{"compound": "Al5P4As", "space_group": "I-4", "system": "-2.4% uniaxial strain along [001]", "method": "GFN1-xTB (tight binding)", "energy difference ΔE with respect to the unstrained lattice [meV per atom]": 2.426, "stress along the uniaxial loading direction (positive for tension) [GPa]": -1.457}
{"compound": "ordered WS1.5Se0.5", "system": "ultrathin sheet, under an in-plane biaxial strain of +1%", "method": "PBE", "direction-averaged hole mass mh (harmonic mean) [mₑ]": 2.355, "energy difference ΔE with respect to the unstrained lattice [meV per atom]": 2.809, "avg. in-plane σ2D (tension > 0) [N/m]": 1.612}
{"compound": "Ti4CrFe2Ir", "space_group": "R3m", "method": "r2SCAN", "net spin moment [μB/atom]": 0.08}
{"compound": "rock-salt YSb", "space_group": "Fm-3m", "system": "at 2 GPa", "method": "LAK", "volume per atom [Å3/atom]": 30.1, "observed": "YSb (Fm-3m) at ambient pressure: volume 29.28 Å³/atom (diffraction)"}
{"compound": "AlInN2", "space_group": "R-3m", "method": "MACE-MPA-0 (machine-learned potential)", "lowest Γ-point phonon frequency excluding acoustic modes (imaginary reported as negative) [cm-1]": 155.9}
{"compound": "MoTe2", "system": "sheet", "method": "WC", "theoretical energy gap [eV]": 1.15}
{"compound": "ordered GaTe0.25Se0.75", "space_group": "P3m1", "system": "[0001] axis strained uniaxially by -0.5%", "method": "PBEsol", "electron band mass [mₑ]": 0.07}
{"compound": "CoNiP2", "space_group": "P4/mmm", "method": "MACE-MPA-0 (machine-learned potential)", "lowest Γ-point phonon frequency excluding acoustic modes (imaginary reported as negative) [cm-1]": -116.7}
{"compound": "calcite-type magnesium carbonate", "system": "+1% equibiaxial strain in (0001)", "method": "optB88-vdW", "theoretical energy gap [eV]": 4.93}
{"compound": "ordered Ga0.5Al0.5N", "space_group": "R-3m", "system": "at a pressure of 12 GPa", "method": "PBEsol", "cell length a [angstrom]": 2.883, "c-axis lattice parameter [angstrom]": 14.12, "theoretical density [g/cm3]": 6.113, "average distance from each atom to its closest neighbor [angstrom]": 2.025, "shortest Ga–X distance (X in the first shell) [angstrom]": 2.067, "longest center-to-vertex distance in the Ga coordination polyhedron [angstrom]": 2.067}
{"compound": "LaYPt4Ge4", "space_group": "P4mm", "method": "PBE", "volume per atom [Å3/atom]": 19.5}
{"compound": "ordered Sn0.25Ge0.75Te", "space_group": "Pm", "method": "LDA", "theoretical energy gap [eV]": 0.00}